Computed values

r2SCAN gives La4PaNb10Al20 (space group I4/m) a formation energy of -0.39 eV per atom. r²SCAN+rVV10 predicts that the (1 0 0) surface plane of Sn(SeO3)2 (space group Pa-3) has an ionization energy of 7.65 eV. r2SCAN predicts that Ta5Si8 (space group P4/mbm) has a formation energy of -0.24 eV per atom. r2SCAN predicts that a neutral Mg vacancy defect in Mg2RhTe3 (space group P6_3/mmc) (μ_Mg at the Mg-rich limit) has a formation energy of 0.57 eV. HSE06 predicts that PbF2 (space group P4_2/mnm) has a calculated energy band gap of 4.88 eV. Measurements on PbF2 (phase not stated) find a band gap of 5.8 eV (300 K). r2SCAN predicts that LiSr5GdMg5O12 (space group P2_1/m) has a modulus of rigidity (G) of 67 GPa and a Young's modulus E of 168 GPa. r²SCAN+rVV10 predicts that CsTaWN4 (space group P31m) has an average volume per atom of 19.9 Å³/atom. r2SCAN gives Ca2RuO4 (space group P2_1/c) an average volume per atom of 12.6 Å³/atom. When Ca2RuO4 (Pbca) is measured, the volume is 12.69 Å³/atom (diffraction). r2SCAN gives the (1 1 1) surface plane of Ti3Al5 (space group C2/m) an E_surf of 1.79 J m⁻². r²SCAN+rVV10 gives BaIrAl (space group P4/nmm) a D_calc of 7.95 g/cm³, an energy relative to the most stable decomposition products of 105 meV atom⁻¹, a cohesive energy of 5.10 eV per atom and a total DOS at the Fermi energy of 0.44 per eV per atom. r2SCAN predicts that Ti15S16 (space group Cm) has an average volume per atom of 15.4 Å³/atom. r²SCAN+rVV10 gives MgGa2Te2Se2 (space group P-3m1) a formation energy of -0.79 eV per atom. HSE06 gives BaHf(BO3)2 (space group R-3) a calculated Eg^dir of 6.70 eV, a D_calc of 5.49 g/cm³ and an energy relative to the most stable decomposition products of -34 meV atom⁻¹. r2SCAN gives the (0001) surface plane of TiTa6Fe6 (space group R-3m) (remark: on the Ta side of (0001), next to Ta and Ti) an activation barrier Ea for dissociative adsorption of CH4(g) calculated with the r2SCAN functional of 0.26 eV, a kinetic barrier to dissociation of surface-bound CH4 with the r2SCAN meta-GGA of 0.43 eV, a transition-state (TS) energy for CH4 splitting at the r2SCAN level of 0.26 eV and a r2SCAN dissociative adsorption energy of CH4 (adjacent fragments) of -1.10 eV. LDA predicts that Ni4GaSi7 (space group P-43m) has a D_calc of 5.42 g/cm³, an energy relative to the most stable decomposition products of -9 meV atom⁻¹ and a total DOS at the Fermi energy of 0.23 per eV per atom. r2SCAN predicts that K2Ni3S4 (space group Fmmm) has a bulk modulus K of 31 GPa. r2SCAN gives CsTiNb2W8Si22N44 (space group Pm) a D_calc of 4.85 g/cm³, an energy relative to the most stable decomposition products of 25 meV atom⁻¹, a cohesive energy of 6.21 eV per atom and a total DOS at the Fermi energy of 0.07 per eV per atom. HSE06 with spin-orbit coupling where it matters, at 300 K predicts that chalcopyrite CdSiP2 has a hole density-of-states effective mass (HSE06) of 0.44 m0. r2SCAN gives FeBe2 (space group Fd-3m) a magnetic moment per atom of 0.73 μ_B/atom. Measurements on FeBe2 (P63/mmc) find a saturation moment per atom of 0.65 μB (magnetization). r2SCAN predicts that TaV13S26 (space group P-3) has a bulk modulus K of 48 GPa. LDA gives BaIrSi3 (space group I4mm) (compare: mixture) a V0 (LDA) of 18.56 Å³/atom and an E_f (LDA) of -0.634 eV per atom. RPBE predicts that the (110) surface of Fe3Ge (space group Fm-3m) (slab: large) has a N adsorption energy (RPBE) of -0.68 eV, an O adsorption energy (RPBE) of -0.55 eV and a RPBE adsorption energy of N relative to that of O of -0.13 eV. r²SCAN+rVV10 gives the (1 0 0) surface plane of ThGeS4 (space group I4_1/a) an E_surf of 0.61 J m⁻². HSE06 gives InGa3N4 (space group P-43m) a calculated Eg^dir of 2.16 eV, a D_calc of 6.40 g/cm³ and an energy relative to the most stable decomposition products of 74 meV atom⁻¹. As measured, InGa3N4 (alloy, P63mc) has a band gap of 2.55 eV (film, 105 nm, 295 K, optical transmission).